Al2 Cu1 [I4/mmm], +1% uniaxial strain parallel to [100] / PET-MAD-S 1.6 (machine-learned potential) / volume per atom 14 Å3/atom; vs lab value: unstrained Al2 Cu1 (I4/mcm): volume 14.96 Å³/atom (diffraction)
NbOSe [Cmmm] / PBEsol / N(E) within ~0.2 eV of EF 0.525 states/eV per atom
Mo1 Te8 W3 [Imm2] / SCAN / calculated Eg (direct) 1.022 eV
Na2 O1 [Fm-3m], ε_biax = +0.8% in the (110) plane / PBEsol / energy relative to the unstrained structure 0.455 meV atom⁻¹ / average in-plane stress (tensile positive) 0.767 GPa